First-principles data

* MgZnPI [Pc], 2 + 2 superlattice: GGA-PBEsol ρ$_{calc}$ 3.753 g cm⁻³, ⟨d$_{NN}$⟩ 2.447 Å, a 7.653 Å, b-axis length 8.364 Å, c lattice constant 7.192 Å, β (conventional cell) 107.8 deg
* orthorhombic SiS$_2$: HSE06@PBE calculated energy band gap 3.83 eV
* cubic LaTiO3 [Pm-3m]: GGA-PBE volume 12.4 Å³/atom; vs experiment: volume 12.05 Å³/atom (diffraction)
* GeSb2S4, sheet, two layers, turned 180°, S over Sb: MS2 (remark: doubtful) WF 4.91 eV
* TaVC$_2$ [P-6m2]: AM05 DOS near E$_F$ (about ±0.4 eV) 0.849 states/eV per atom, maximum atom-resolved spin moment 0.000 Bohr magnetons
* FeW [Pm-3m], (1,1) superlattice: RPBE DOS near E$_F$ (about ±0.4 eV) 0.918 states/eV per atom, spin polarization near the Fermi level 44.62 %, maximum atom-resolved spin moment 1.760 Bohr magnetons
* HfZr$_2$MoC$_2$N$_2$ [Pm], (2,2) superlattice: MACE-MPA-0 (machine-learned potential) bulk modulus 237 GPa
* ordered Mo$_3$Si$_{0.5}$Ge$_{0.5}$ [Pm-3], (1,1) superlattice: PET-OMat-S (machine-learned potential) volume 15.0 Å³/atom
* trigonal EuSrAg2As2 [P-3m1, #164]: rSCAN magnetic moment per atom 1.17 μB/atom
* SbGaSe2S, sheet, two layers, turned 180°, Se over Sb: HSEsol (remark: doubtful: it includes the strain energy of another functional's geometry) bilayer binding energy 0.055 J m-2
* BN, nanosheet: r²SCAN+rVV10 CBM depth below vacuum 0.86 eV
* RhNiCu [P3m1]: PET-OMat-S (machine-learned potential) volume 12.5 Å³/atom
* Mn$_2$NiCuBiSb [P-4m2], (2,2) superlattice: GGA-PBEsol DOS near E$_F$ (about ±0.4 eV) 0.370 states/eV per atom, spin polarization near the Fermi level -4.59 %, maximum atom-resolved spin moment 3.871 Bohr magnetons
* GeBiSbSe$_4$, nanosheet: rev-vdW-DF2 E$_{form}$ -0.24 eV per atom
* CrSe$_2$, nanosheet, bilayer, 0° twist, Se over deeper-lying Se: rVV10 WF 5.73 eV
* RuSi2 [Fm-3m]: GGA-PBE volume 15.5 Å³/atom